{"compound": "tetragonal zinc thiogallate", "space_group": "I-42d", "method": "r²SCAN", "volume [Å³ per atom]": 20.6}
{"compound": "Na2Be2Ni7ScAl12O36", "space_group": "P3", "method": "r²SCAN", "volume [Å³ per atom]": 9.1}
{"compound": "monoclinic Cd3InCr8AsSe3S12", "space_group": "Pm", "method": "r²SCAN", "volume [Å³ per atom]": 20.2}
{"compound": "tetragonal K3OsNb2O9", "space_group": "P4/mmm", "method": "r²SCAN", "volume [Å³ per atom]": 12.4}
{"compound": "tetragonal YCo4Ga8", "space_group": "I4/mmm", "method": "r²SCAN", "volume [Å³ per atom]": 14.2}
{"compound": "Au2SiTe3", "space_group": "P-1", "system": "no spin", "method": "r2SCAN+rVV10", "volume [Å³ per atom]": 27.5}
{"compound": "tetragonal Zn3Sb2As4", "space_group": "P4_32_12", "method": "r2SCAN+rVV10", "volume [Å³ per atom]": 25.5}
{"compound": "orthorhombic Y2FeS4", "space_group": "Cmc2_1", "method": "r2SCAN+rVV10", "volume [Å³ per atom]": 20.6}
{"compound": "tetragonal MnFe2Pd", "space_group": "P4/nmm", "method": "r²SCAN", "volume [Å³ per atom]": 13.3}
{"compound": "Y3MnO6", "space_group": "P21/c", "method": "r2SCAN+U", "volume [Å³ per atom]": 12.7}
{"compound": "triclinic KCu2Cl4F", "space_group": "P-1", "method": "r²SCAN", "volume [Å³ per atom]": 22.8}
{"compound": "triclinic Ga2CrO5", "space_group": "P-1", "method": "r2SCAN+U", "volume [Å³ per atom]": 10.6}
{"compound": "HfZr8Os3B12", "space_group": "Pmm2", "method": "r²SCAN", "volume [Å³ per atom]": 12.1}
{"compound": "Zn2HfO4", "space_group": "R-3m", "method": "r²SCAN", "volume [Å³ per atom]": 11.5}
{"compound": "γ-CuI", "space_group": "F-43m", "method": "r2SCAN+rVV10", "volume [Å³ per atom]": 26.7, "measured": "volume = 27.74 Å³/atom (diffraction)"}
{"compound": "Sr3NiO5", "space_group": "Pnnm", "method": "r2SCAN+U", "volume [Å³ per atom]": 13.8}
{"compound": "triclinic Sc2SbS5", "space_group": "P-1", "method": "r2SCAN+rVV10", "volume [Å³ per atom]": 23.4}
{"compound": "tetragonal (CH4ON2)2(As4O6)", "space_group": "P4_2/nmc", "method": "HSE06+D3", "volume [Å³ per atom]": 15.2}
{"compound": "tetragonal La2ZnO2", "space_group": "I4/mmm", "method": "r²SCAN", "volume [Å³ per atom]": 21.9}
{"compound": "triclinic MoGe3P5", "space_group": "P-1", "method": "r2SCAN+rVV10", "volume [Å³ per atom]": 18.5}
{"compound": "triclinic Ba2HfNbTe6", "space_group": "P1", "method": "r²SCAN", "volume [Å³ per atom]": 34.9}
{"compound": "tetragonal Mo2SiO5", "space_group": "I4_1/amd", "method": "r²SCAN", "volume [Å³ per atom]": 12.4}
{"compound": "Nb3Cr", "space_group": "Pm-3n", "method": "r²SCAN", "volume [Å³ per atom]": 17.2}
{"compound": "AlSnNbO6", "space_group": "P2", "system": "no spin", "method": "r2SCAN+U+rVV10", "volume [Å³ per atom]": 10.6}